Calculated properties

## TiS₂ (I-42d, No. 122), (110) facet, 7.6 Å thick film
PET-MAD-S 1.6 (machine-learned potential) results
surface formation energy: 0.0 J m⁻²

## GaInSe₂ (P-3m1, No. 164), isolated sheet, 4-layer slab
PBE+D3(BJ) results
energy of cleavage: 0.3 J m⁻²

## GeBi2Te4 (R3m), sheet, 1 layer
r²SCAN+rVV10 results
remark: doubtful
electron affinity (EA): 4.1 eV

## KSnAs (P63mc), (10-10) surface, 10.7 Å film
HSE06 hybrid DFT results
E_vac − EF: 3.1 eV

## Hf6C5 (C2/m)
r2SCAN meta-GGA results
DOS within ~0.4 eV of EF: 0.215 states/eV per atom

## AlNiRuTa (P4mm, No. 99)
WC results
DOS within ~0.2 eV of EF: 0.836 states/eV per atom
Fermi velocity averaged over the Fermi surface: 3.428 10⁵ m/s

## CuTi (P-6m2, No. 187), (11-20) facet, 4.1 Å thick film
DFT (PBEsol) results
E_vac − EF: 3.7 eV

## Sb₂SeSI₂ (Pmn2₁, No. 31)
r2SCAN meta-GGA results
remark: doubtful: it includes the strain energy of another functional's geometry
enthalpy of formation: -0.4 eV atom⁻¹

## BiAl₂W₂Sb (Amm2, No. 38)
DFT (PBE) results
DOS within ~0.4 eV of EF: 0.258 states/eV per atom
mixing enthalpy with respect to I4mm WAlBi and I4mm WAlSb: 13.62 meV per atom

## KCsSiF₆ (F-43m, No. 216)
DFT-LDA results
CBM effective mass: 0.52 m₀

## AgSc, film, in (110) orientation,, film thickness ~12 Å
DFT (PBE) results
DOS within ~0.2 eV of EF: 1.017 states/eV per atom

## scotlandite (PbSO₃)
DFT (PBEsol) results
lattice parameter along the a axis: 4.480 Å
lattice parameter b: 5.323 Å
lattice constant c: 6.309 Å
theoretical density: 6.590 g/cm3
average nearest-neighbor distance: 1.750 Å
conventional-cell β: 105.8 degrees
observed: a = 4.542, b = 5.333, c = 6.413 Å (single crystal, X-ray diffraction, on the paper's own axes), density 6.456 g/cm³ (scotlandite, calculated from X-ray cell)

## GaIn₂Te₃ (P-3m1, No. 164), S atom occupying a Te lattice site (next to 6 In), on 1 of 12 sublattice sites
DFT (PBEsol) results
DOS within ~0.4 eV of EF: 0.410 states/eV per atom

## hexagonal diamond Si (P6₃/mmc, No. 194), (10-10) facet, hydrogen-terminated film, 16.7 Å thick
DFT (PBEsol) results
remark: doubtful: it includes the strain energy of another functional's geometry
surface energy referenced to the bulk and molecular H₂: 0.180 J m⁻²

## Al₂GaInP₄ (P3m1, No. 156), (11-20) facet, 9.8 Å thick film
DFT (PBE) results
remark: doubtful: it includes the strain energy of another functional's geometry
surface formation energy: 0.7 J m⁻²

## SnGe2 (P3m1), Mn substituting for Sn (site 2 of 2), 1 in 8
DFT (PBE) results
remark: doubtful: it includes the strain energy of another functional's geometry
ΔE_sub: 1.4 eV

## Al₇Co (P2/m, No. 10), (110) facet, 7.2 Å thick film
DFT (PBEsol) results
E_vac − EF: 4.1 eV

## Pb₂STe (R-3m, No. 166), (11-20) facet, 4.4 Å thick film
HSEsol results
E_vac − E_VBM: 5.3 eV

## CuSe (P4/nmm), sheet, 4 layers
PBE+D3(BJ) results
average nearest-neighbor distance: 2.427 Å
vertical height h between the lowest and highest atoms: 18.97 Å
average layer spacing d_avg: 5.272 Å

## TiZrSi₂ (Pmc2₁, No. 26), (010) facet, 10.4 Å thick film
DFT (PBE) results
DOS within ~0.2 eV of EF: 0.744 states/eV per atom

## TiMg₂GeO₆ (R3, No. 146), neutral Ge antisite on the Ti site, 40 atoms per supercell, pure elements as reference
MACE-MPA-0+D3(BJ) (machine-learned potential) results
E_f: 3.7 eV

## SnZn₄SiO₈ (F-43m, No. 216), H atom occupying an O lattice site (1-fold site), on 1 of 32 sublattice sites
r2SCAN meta-GGA results
computed largest energy gap near the Fermi level: 2.043 eV
computed energy gap between occupied and unoccupied states: 0.000 eV

## Al₃Ga₅N₃Sb₄As (P3m1, No. 156)
SevenNet-0 (machine-learned potential) results
maximum phonon frequency at Γ (simulation cell): 608.7 cm^-1

## Al₄CuIr (R-3m, No. 166), (11-20) facet, 4.1 Å thick film
DFT (PBE) results
DOS within ~0.2 eV of EF: 0.675 states/eV per atom

## Ti4Co4Sb3As (P-43m)
DFT (PBE) results
theoretical density: 7.293 g/cm3
average nearest-neighbor distance: 2.504 Å
lattice parameter along the a axis: 5.824 Å
average distance between Sb and its 4 nearest neighbours: 2.541 Å
average distance between As and its 4 nearest neighbours: 2.466 Å

## GeAs (I4mm), (100) surface, 16.8 Å film
WC results
E_vac − EF: 4.8 eV

## Ge₅Si₇ (R3, No. 146), P atom occupying a Ge lattice site (site 5 of 5), on 1 of 10 sublattice sites
DFT (PBEsol) results
lattice parameter along the a axis: 6.748 Å
lattice constant c: 19.15 Å
average distance from the dopant site to its 4 nearest neighbors: 2.350 Å
ΔV_atom/V_atom: -0.949 %

## CuPt-type AlInP₂
PET-MAD-S 1.6 (machine-learned potential) results
cell volume per atom: 23 A^3/atom

## W₂NbTaC₄ (P3m1, No. 156), Sb atom occupying a Nb lattice site, on 1 of 4 sublattice sites
DFT (PBEsol) results
DOS within ~0.4 eV of EF: 0.391 states/eV per atom

## C, substitutional As impurity in a sheet, on 1 of 32 sublattice sites
HSE06 hybrid DFT results
computed energy gap between occupied and unoccupied states: 0.940 eV
total spin moment per cell: 1 μB
largest atomic spin magnetic moment: 0.119 μB

## Ga₃AlAs₄ (P-4m2, No. 115)
GFN1-xTB (tight binding) results
cell volume per atom: 23 A^3/atom

## NiK₂O₂ (I4/mmm, No. 139), P atom occupying an O lattice site, -1% biaxial strain in the (001) plane, 1/10 doping
PW91 results
total spin moment per cell: 9 μB
largest atomic spin magnetic moment: 1.267 μB